First-principles data

Calculations on Ca3CuAu6Ge4 [Imm2] with DFT-r2SCAN yield an elastic shear modulus of 25.7 GPa, an E-modulus of 70.1 GPa, a lateral contraction ratio ν of 0.37, a calculated density of 10.1 g/cm3, an inverse volume compressibility of 85.3 GPa and a universal anisotropy index (5G_V/GR + KV/KR − 6) of 0.73.
Calculations on orthorhombic ScTaAl2 [No. 47] with DFT-r2SCAN yield an electric field gradient (EFG) Vzz at scandium nuclei of -3.98 ×10²¹ V/m², an EFG asymmetry (Sc) of 0.50, an abs(CQ) for Sc of 21.2 MHz, a highest NQR transition frequency for Sc of 4.42 MHz, an electric field gradient (EFG) Vzz at tantalum nuclei of -22.1 ×10²¹ V/m² and an EFG asymmetry (Ta) of 0.33.
With r2SCAN+rVV10, we obtain for monoclinic K2DyTmSe4 [No. 10] (remark: 4f levels left out) a ΔE_hull of 1 meV per atom and a calculated density of 5.38 g/cm3.
Calculations on rhombohedral Y8As3PTe4 [No. 166] with r2SCAN+rVV10 yield a distance between the nearest yttrium and phosphorus atoms of 2.81 Å, a distance between the nearest yttrium and arsenic atoms of 2.85 Å and a distance between the nearest yttrium and tellurium atoms of 3.11 Å.
With DFT-r2SCAN, we obtain for hexagonal SmAgSi [No. 189] a formation energy per atom of -0.62 eV atom⁻¹.
With r2SCAN+rVV10, we obtain for monoclinic Na3Sc2TiTe6 [No. 12] an average Bader volume of Na of 9.9 Å^3, an average Bader volume of Sc of 11.8 Å^3, an average Bader volume of Ti of 12.3 Å^3 and an average Bader volume of Te of 44.9 Å^3.
With r2SCAN+rVV10 shifted to the HSE06 gap, we obtain for rhombohedral Zn3InAlSe6 [No. 146] an ordinary refractive index at 589 nm of 2.65 and a nc(589 nm) of 2.69.
As measured, ScPt (Pm-3m) has a volume of 17.45 Å³/atom (diffraction). Calculations on orthorhombic ScPt [No. 62] with DFT-r2SCAN yield an atomic volume of 18.5 Å3/atom.
With r2SCAN+rVV10, we obtain for orthorhombic YZnInTe3 [No. 63] an average Bader volume of Y of 16.2 Å^3, an average Bader volume of Zn of 16.0 Å^3, an average Bader volume of In of 29.1 Å^3 and an average Bader volume of Te of 41.2 Å^3.
With DFT-r2SCAN, we obtain for tetragonal NbFe3Ni12 [No. 123] a D(EF) of 0.56 per eV per atom.
Calculations on orthorhombic V2MoO8 [No. 35] with r2SCAN+rVV10 yield a hole effective mass along c of 1.0 m_0, an a-axis hole mass mh,a of 2.4 m_0 and a b-axis hole effective mass of 47 m_0.
Calculations on tetragonal ordered Ba0.25Sr0.75Cl2 [No. 139] with r2SCAN+rVV10 yield a me* in the ab plane of 0.74 m_0 and a conduction-band effective mass along c of 0.72 m_0.
With DFT-r2SCAN, we obtain for orthorhombic Zr2RhSi [No. 38] an ε″ (interband, 0.5 eV) of 37, an ε″ (interband, 0.75 eV) of 37, an ε″ (interband, 1 eV) of 39, an ε″ (interband, 1.25 eV) of 38, an ε″ (interband, 1.5 eV) of 33 and an ε″ (interband, 2 eV) of 24.
Calculations on Co6NiPt [C2/m] with DFT-r2SCAN yield a bulk modulus B0 of 213 GPa.
With DFT-r2SCAN, we obtain for tetragonal RhIrIn2 [No. 123] a distance between the nearest iridium and indium atoms of 2.78 Å and a distance between the nearest rhodium and indium atoms of 2.78 Å.
Calculations on K7PaP4 [Pmn21] with r2SCAN+rVV10 yield a formation energy per atom of -0.62 eV atom⁻¹.
Calculations on tetragonal Y2Ni3GaGe4 [No. 115] with DFT-r2SCAN yield a reflectance at 450 nm of 46 %, a reflectance at 550 nm of 50 %, a reflectance at 633 nm of 50 % and a reflectance at 650 nm of 51 %.
Calculations on TaW2Mo [Immm] with DFT-r2SCAN yield a Ta 5d orbital occupancy per atom of 3.9, an occupied Ta 5d band centre relative to EF of -2.54 eV, a W 5d orbital occupancy per atom of 4.9, an occupied W 5d band centre relative to EF of -2.69 eV, a Mo 4d orbital occupancy per atom of 5.3 and an occupied Mo 4d band centre relative to EF of -2.58 eV.
Calculations on CuCoAlSe4 [P4122] with DFT-r2SCAN yield an elastic shear modulus of 31.2 GPa, an E-modulus of 83.6 GPa, a lateral contraction ratio ν of 0.34, a calculated density of 5.81 g/cm3, an inverse volume compressibility of 87.8 GPa and a universal anisotropy index (5G_V/GR + KV/KR − 6) of 0.01.
With r2SCAN+rVV10, we obtain for Al2SnOCl6 [P21/c] a C11 of 26.1 GPa, a C12 of 8.2 GPa, a C13 of 9.3 GPa, a C22 of 17.6 GPa, a C23 of 5.3 GPa and a C33 of 26.5 GPa.
With DFT-r2SCAN, we obtain for Y2Au2GeSi [P3m1] a free-carrier plasma frequency of 2.08 eV, an rms Fermi velocity ⟨v_F²⟩^(1/2) of 3.42 ×10⁵ m/s, an electrical resistivity times electron MFP of 52.0 ×10⁻¹⁶ Ω m², an ωp,min of 1.59 eV, a largest principal plasma frequency of 2.29 eV and a figure of merit ρλ along the optimal transport axis of 46.6 ×10⁻¹⁶ Ω m².
Measurements on SrBi2O4 (C2/m) find a density of 7.392 g/cm³ (from XRD lattice parameters). With DFT-r2SCAN, we obtain for tetragonal SrBi2O4 [No. 80] an elastic shear modulus of 15.7 GPa, an E-modulus of 42.8 GPa, a lateral contraction ratio ν of 0.36, a calculated density of 7.21 g/cm3, an inverse volume compressibility of 50.5 GPa and a universal anisotropy index (5G_V/GR + KV/KR − 6) of 1.3.
With DFT-r2SCAN, we obtain for cubic W3Cr [No. 225] a C11 of 535 GPa, a C12 of 175 GPa and a C44 of 132 GPa.
Calculations on BaRh2Si2 [P21/c] with DFT-r2SCAN yield a product of resistivity and electron mean free path along the least favourable axis of 72.8 ×10⁻¹⁶ Ω m².